Simulation summary

| Crystal | Space group | Case | Method | Remark | Result | measured |
|---|---|---|---|---|---|---|
| CsGaP | P2_1/c, #14 | - | r2SCAN+rVV10 | - | rigidity modulus 14 GPa; elastic modulus (E) 35 GPa | - |
| PdAu6 | R-3m | (10-17) surface | the study of adsorption in HSE06+D4 (starting from r2SCAN's structures) | - | energy of adsorption of hydrogen from D4-corrected HSE06 -0.194 eV | - |
| Cu3TeS3Cl | R3m, #160 | - | r2SCAN meta-GGA | - | computed bandgap energy 1.00 eV | - |
| Sc3InS6 | C2/c, #15 | (010) slab | r2SCAN meta-GGA | - | IP 6.18 eV | - |
| Y2Ni2Ga | Immm | (013) surface, no spin | r2SCAN meta-GGA | - | electron work function 3.41 eV | - |
| bcc cobalt metal | - | (110) slab | r2SCAN meta-GGA | - | γ_surf 2.49 J m-2 | Co (phase not stated): mean surface energy 1.95 J/m² (at melting point) |
| Pd7In | I4/mmm, #139 | (114) slab | RPBE | on (114), next to Pd | dissociation barrier of adsorbed H2S (RPBE) 0.20 eV; DFT-RPBE transition state energy for dissociative chemisorption of H2S -0.194 eV; DFT-RPBE energy of side-by-side H2S dissociation products -1.02 eV | - |
| Ti3Nb2B6 | Cmmm, #65 | - | r2SCAN meta-GGA | - | formation energy from the elements -0.95 eV atom⁻¹ | - |
| Rb2AgPS4 | P-1, #2 | - | r2SCAN meta-GGA | - | density ρ 3.29 g/cm3; energy above the convex hull of competing phases -6 meV/atom; cohesive energy (E_coh) 3.34 eV atom⁻¹ | - |
| BaLa7Ti8Sb8O48 | C2, #5 | (10-11) slab | r2SCAN meta-GGA | - | γ_surf 0.85 J m-2 | - |
| CoNi6Al | P4/mmm | (113) surface | r2SCAN meta-GGA | - | γ_surf 2.37 J m-2 | - |
| Ag2MgGeO4 | Pc | - | r2SCAN meta-GGA | - | V/N 13.8 Å³/atom | - |
| PbHg2I6 | C2/m | - | r2SCAN+rVV10 | - | rigidity modulus 5 GPa; elastic modulus (E) 13 GPa | - |
| Ca2Zr3O8 | C2/m, #12 | Na_i | the study of a defect (r2SCAN, against HSE06's band edges, with one trapped carrier's self-interaction removed) | - | E_form (mid-gap Fermi level, growth conditions favoring the defect) -0.95 eV; Na_i formation energy (E_F at midgap, elemental Na reference) -1.03 eV | - |
| Zn2GeO4 | R-3 | - | r2SCANh | - | computed minimum direct band gap 3.73 eV; computed band gap in the presence of spin-orbit coupling 3.73 eV; density ρ 4.81 g/cm3; energy above the convex hull of competing phases -27 meV/atom | band gap 4.4 eV (powder, diffuse reflectance), band gap 4.68 eV, density 4.82 g/cm³ (hexagonal) |
| RbBaPO4 | Pnma | - | r2SCAN meta-GGA | - | Wulff shape elongation 1.081; equilibrium morphology flatness 1.08; area fraction of the dominant facet family in the Wulff shape 38 %; surface energy weighted by Wulff facet area fractions 0.56 J m-2; formation energy ΔE_f for a 5 nm crystallite -2.811 eV atom⁻¹; equilibrium morphology sphericity 0.93 | - |
| MgMnTe2 | P-4m2, #115 | - | r2SCAN+U | - | formation energy from the elements -0.83 eV atom⁻¹ | - |
| In5As3Se3 | Cm, #8 | carriers: holes | HSE06 with spin-orbit coupling where it matters, averaged at 300 K, over all directions | - | HSE06 mean hole effective mass m_h* 0.50 m0 | - |
| Ti5Sn3 | P6_3/mcm, #193 | - | r2SCAN meta-GGA | - | rigidity modulus 54 GPa; elastic modulus (E) 140 GPa | - |
| NbCoRu | Imma, #74 | (112) slab | r2SCAN meta-GGA | - | γ_surf 2.56 J m-2 | - |
| spinel magnesium thioindate | - | - | G0W0 with spin-orbit coupling | - | computed bandgap energy 3.10 eV | - |
| ordered Mg0.5Zn0.5Se | P-4m2, #115 | (112) slab | r2SCAN+rVV10 | - | γ_surf 0.58 J m-2 | - |
| kesterite Ag2ZnSiSe4 | - | - | r2SCAN+rVV10 | - | computed minimum direct band gap 1.40 eV | - |
| As2TeSe2 | P21/c | elements: metals | r2SCAN+rVV10 | - | lowest antisite pair formation energy 1.06 eV | - |
| Pb4TeCl6 | Imm2, #44 | - | r2SCAN+rVV10 | - | V/N 27.5 Å³/atom | - |
| Ni2N | P4/mmm | - | r2SCAN meta-GGA | - | V/N 9.3 Å³/atom | - |
| Na2Pb2S3 | C2/m, #12 | (001) slab | r2SCAN+rVV10 | - | γ_surf 0.27 J m-2 | - |
| MgGaAlO4 | P4_122, #91 | Ga_Al | the study of a defect (r2SCAN, against HSE06's band edges, with one trapped carrier's self-interaction removed) | - | E_form (mid-gap Fermi level, growth conditions favoring the defect) 0.17 eV | - |
| strontium hexafluorophosphate | P-4m2, #115 | (001) slab | r2SCAN+rVV10 | - | IP 10.88 eV | - |
| Cs12BiHg12Sb11Se36 | Cm | (010) surface | r2SCAN meta-GGA | - | γ_surf 0.21 J m-2 | - |
| GdAuIn | P-62m, #189 | (10-10) slab | r2SCAN meta-GGA | - | γ_surf 1.25 J m-2 | - |
| La5RuTe4 | I4/m, #87 | (110) slab | r2SCAN+rVV10 | - | γ_surf 0.66 J m-2 | - |